Q: What does r2SCAN with HSE06 band edges give for Hf on In's site in InF3 (space group R-3c) (in the growth that favours it most) (remark: further charges may be stable)?
A: The formation energy (charge +1, Fermi level at VBM) is -5.32 eV.

Q: What does r2SCAN+rVV10 and r2SCAN give for ZnInGaTe3S (space group P1)?
A: The m* (hole polaron) is 0.49 m_0.

Task: estimate the GW (G₀W₀@HSE06) result for Cd4ZnO5 (space group I4).
Answer: calculated electronic band gap 1.6 eV
When Cd0.8Zn0.2O (alloy, Fm-3m) is measured, the optical gap is 2.52 eV (film, Optical gap).

Q: What does r2SCAN+rVV10 give for Ca2Au2Bi (space group Cmmm)?
A: The modulus of the gold nuclear quadrupole coupling e²Qq/h is 373 MHz and the highest-frequency Au NQR line is 189 MHz.

Task: estimate the r2SCAN+U result for Ca2MnIrO6 (space group C2/m).
Answer: modulus of the manganese nuclear quadrupole coupling e²Qq/h 7.60 MHz, highest-frequency Mn NQR line 2.25 MHz, V_zz(Ir) -15.4 ×10²¹ V/m², Ir quadrupolar asymmetry parameter η_Q 0.13, modulus of the iridium nuclear quadrupole coupling e²Qq/h 304 MHz and highest-frequency Ir NQR line 152 MHz

Q: What does r2SCAN give for Al8SiO14 (space group Pmc2_1) (remark: signs depend on the cell's orientation)?
A: The electro-optic coefficient r33 is 0.18 pm/V.

Task: estimate the r2SCAN + spin-orbit coupling result for As2Te2S (space group R-3m) (remark: The undoped crystal's own electrons and holes change the coefficient by 10 μV/K or more up to 10¹⁸ per cm³ at 600 K and up to 10¹⁹ at 900 K, and the second set's often at heavier doping and lower temperature too. Those values hang on the gap, and on giving electrons and holes the same relaxation time. r2SCAN usually makes a gap too narrow. HSE06 gives these bands a gap of 0.81 eV).
Answer: intrinsic σ/τ along the a axis at 300 K 3.4e-05 ×10¹⁸ per Ω m s and c-axis electrical conductivity per relaxation time σ/τ of the undoped material at 300 K 1.1e-05 ×10¹⁸ per Ω m s

Q: What does r2SCAN+rVV10 give for La7OsCl12 (space group R-3)?
A: The V_zz(Os) is -23.5 ×10²¹ V/m², the Os quadrupolar asymmetry parameter η_Q is 0.04, the modulus of the osmium nuclear quadrupole coupling e²Qq/h is 489 MHz and the highest-frequency Os NQR line is 245 MHz.

Q: What does r2SCAN give for Mg6AuIn (space group P4/mmm)?
A: The V_zz(Au) is 2.32 ×10²¹ V/m², the Au quadrupolar asymmetry parameter η_Q is 0.00, the modulus of the gold nuclear quadrupole coupling e²Qq/h is 30.6 MHz and the highest-frequency Au NQR line is 15.3 MHz.

Task: estimate the r2SCAN result for the 193Ir Mössbauer parameters of La3Ir2In3 (space group P-62m).
Answer: electric quadrupole splitting at the iridium nucleus 4.34 mm/s, V_zz(Ir) 28.2 ×10²¹ V/m² and Ir quadrupolar asymmetry parameter η_Q 0.00

Q: What does r2SCAN + spin-orbit coupling give for RbCrTe2 (space group R3m)?
A: The Cr orbital magnetic moment (spin quantization axis along c) is 0.029 μB and the m_orb(Cr) for M ∥ a is 0.020 μB.

Q: What does r2SCAN give for the 197Au Mössbauer spectrum of Ca6AuIn2 (space group P42/mnm)?
A: The electric quadrupole splitting at the gold nucleus is -0.85 mm/s, the V_zz(Au) is -7.92 ×10²¹ V/m² and the Au quadrupolar asymmetry parameter η_Q is 0.26.

Q: What does r2SCAN give for Sr6Nb2O11 (space group P1)?
A: The electron effective mass including polaronic renormalisation is 4.9 m_0.

Task: estimate the r2SCAN+U result for Mn2(SO4)3 (space group R-3) (calculated at 600 K).
Answer: 4ph percentage of the scattering rate of heat-carrying modes 18 and 100 × κ_C/(κ_P + κ_C) 40

Q: What does r2SCAN + spin-orbit coupling give for CrFeAl (space group I4mm)?
A: The magnetocrystalline anisotropy energy per unit volume is 0.16 MJ/m³ and the E_MCA is 0.019 meV per magnetic atom.

Q: What does r2SCAN + spin-orbit coupling give for Rb2LiAlBi2 (space group Ibam) (remark: The undoped crystal's own electrons and holes change the coefficient by 10 μV/K or more up to 10¹⁸ per cm³ at 600 K and up to 10¹⁹ at 900 K, and the second set's often at heavier doping and lower temperature too. Those values hang on the gap, and on giving electrons and holes the same relaxation time. r2SCAN usually makes a gap too narrow. HSE06 gives these bands a gap of 0.55 eV)?
A: The intrinsic a-axis thermopower at 600 K is 55 μV K⁻¹, the intrinsic a-axis thermopower at 900 K is 77 μV K⁻¹ and the thermoelectric power of the undoped crystal parallel to the c axis at 600 K is -38 μV K⁻¹.